Calculated properties

orthorhombic WNbB2 (#26) was studied in r²SCAN+SOC, where its formation energy equals -0.6 eV/atom.
tetragonal TlPdMg4 (#97) was studied in rMS-RPBEl, where its formation energy equals -0.3 eV/atom.
monoclinic CuScSrTe3 (#11) was studied in r²SCAN, where its formation energy equals -1.3 eV/atom.
Within MACE-MPA-0+D3(BJ) (machine-learned potential), trigonal AlSbSiSe (#156) is found to have a formation energy of -0.2 eV/atom.
Within r²SCAN+D3(BJ), hexagonal indium monotelluride (#187) is found to have a formation energy of -0.5 eV/atom. Measurements on InTe (I4/mcm) find a formation enthalpy of -71.2 kJ/mol (298.15 K, direct synthesis in a calorimetric bomb).
Within r²SCAN+D3(BJ), rhombohedral C5As4 (#161) is found to have a formation energy of 1.4 eV/atom.
Within PBEsol, rhombohedral InNi3Ag2 (#166) is found to have a formation energy of 0.1 eV/atom.
tetragonal Rh2Mo5Ta (#115) was studied in HSE06 (remark: doubtful: it includes the strain energy of another functional's geometry), where its formation energy equals 0.0 eV/atom.